| formula | space group | theory | mean atomic volume [A^3/atom] | measured |
|---|---|---|---|---|
| NiSe | P42/mmc, no. 131 | AM05 | 18.3 | NiSe (P63/mmc): volume 15.51 Å³/atom (diffraction) |